Task: estimate the r2SCAN result for Zr$_5$Si$_3$N (P-31m).
Answer: lattice constant a 7.927 Å and c 5.605 Å

Q: What does HSE06 give for Rh-site Ni in NaRhSe$_2$ (R-3m) (1 of 7 replaced)?
A: The computed largest eigenvalue gap in the neighborhood of the Fermi level is 1.169 eV, the computed energy separation between the highest filled and lowest empty states is 0.000 eV, the net spin magnetisation per cell is 1 Bohr magnetons and the maximum site-projected spin moment is 1.257 Bohr magnetons.

Task: estimate the vdW-DF-cx result for the (100) LaPdGeP surface (P4/nmm) (12.5 Å slab).
Answer: computed electronic band gap 0.00 eV

Task: estimate the r2SCAN result for Zr-site Mn in Zr$_3$Ta$_2$Ge$_3$ (P6$_3$/mcm) (1 of 12 replaced).
Answer: energy of substitution 1.50 eV

Q: What does LDA give for Zn substituting for Cu (site 3 of 6) in AgCu2 (Cm) (1 in 24)?
A: The average DOS within approximately ±0.4 eV of the Fermi level is 0.290 states/eV per atom.

Task: estimate the OFR2 result for a neutral La-on-Al antisite in LaPt3Al2 (Cmcm) (24-atom cell).
Answer: average DOS within approximately ±0.4 eV of the Fermi level 0.461 states/eV per atom

Q: What does r2SCAN give for a neutral Mo vacancy in TaW2Mo (F-43m) (32-atom cell)?
A: The average DOS within approximately ±0.4 eV of the Fermi level is 0.539 states/eV per atom.

Q: What does r2SCAN give for the (010) RaMg$_2$S$_3$ surface (Immm) (5.2 Å slab)?
A: The VBM depth below vacuum is 5.50 eV.

Task: estimate the HSE06 result for the (101) Ta$_2$Nb$_2$Ru surface (I4/mmm) (9.4 Å slab).
Answer: average DOS within approximately ±0.2 eV of the Fermi level 0.460 states/eV per atom

Q: What does PET-OMAD-S (machine-learned potential) give for Zr$_{10}$Ti$_2$PdIn$_3$ (Pmm2) (two dopants in close proximity)?
A: The binding energy E$_b$ of the defect pair (negative for attraction) is -0.140 eV.

Q: What does rVV10 give for Se-site S in La$_3$BiSe$_2$ (P-3m1) (1 of 8 replaced) (remark: doubtful: it includes the strain energy of another functional's geometry)?
A: The energy of substitution is -0.52 eV.

Task: estimate the TASK result for the (100) IrSn$_4$ surface (P4/nbm) (9.5 Å slab).
Answer: electron work function 4.14 eV

Q: What does HISS+SOC give for the (100) Ag$_2$HgGeSe$_4$ surface (I-42m) (14.7 Å slab)?
A: The electron affinity (EA) is 5.32 eV.

Task: estimate the r2SCAN result for In-site Rh in B2 PdIn (doped with 25% rhodium).
Answer: lattice constant a 3.219 Å and per-atom volume change ΔV/V$_0$ -4.292 %

Task: estimate the r2SCAN result for the (11-20) Ti$_3$TaC$_2$N$_2$ surface (R-3m) (6.1 Å slab).
Answer: surface energy per unit area 3.32 J/m²

Task: estimate the r2SCAN result for ordered PbSnSe$_{0.5}$Te$_{1.5}$ (R3m).
Answer: lattice constant a 4.494 Å and c 44.45 Å

Q: What does PBEsol give for H substituting for O (site 1 of 4) in Sr3Sn2O7 (Cmcm) (1 in 28) (remark: doubtful: the moment doesn't fit the electron count, so bands are partly filled on this k-mesh)?
A: The net spin magnetisation per cell is 0.778 Bohr magnetons and the maximum site-projected spin moment is 0.064 Bohr magnetons.

Q: What does rev-vdW-DF2 give for NaLiMn3Te4 (Cm) (remark: doubtful: it includes the strain energy of another functional's geometry)?
A: The mixing energy relative to Na$_2$Mn$_3$Te$_4$ and Li$_2$Mn$_3$Te$_4$ in the Cm structure is 0.963 meV atom⁻¹.

Q: What does PBEsol give for Ba2Sn3PbTe6 (Cm)?
A: The V/N is 35.1 Å3/atom.

Task: estimate the AM05 result for Cd-site Bi in CdB$_2$GeO$_6$ (R-3) (1 of 4 replaced) (remark: doubtful: it includes the strain energy of another functional's geometry).
Answer: energy of substitution 2.15 eV

Q: What does HISS give for cesium manganese tribromide (P6$_3$/mmc) (remark: not the ground state)?
A: The maximum site-projected spin moment is 4.693 Bohr magnetons.
In the lab, it shows an ordered moment of 3.3 μB (for Mn, extrapolated to 0 K, by neutron scattering).

Q: What does HSE06 give for Al-site Ge (site 1 of 2) in TiNbAl$_2$ (I-4m2) (1 of 18 replaced) (remark: doubtful: it includes the strain energy of another functional's geometry)?
A: The energy of substitution is -0.18 eV.

Q: What does r2SCAN give for the (100) CeRh$_2$B$_2$C surface (I4/mmm) (3.8 Å slab)?
A: The mean distance to the closest neighbouring atom is 1.856 Å, the slab thickness between the outermost nuclei is 1.916 Å and the shortest interatomic contact is 1.492 Å.

Task: estimate the HSE06+D3(BJ) result for neutral interstitial S in ordered Hf$_{0.5}$Zr$_{0.5}$S$_{0.5}$Se$_{1.5}$ (P-3m1) (48-atom host supercell, chemical potentials taken from the elemental phases) (remark: doubtful: it includes the strain energy of another functional's geometry).
Answer: defect formation energy 0.58 eV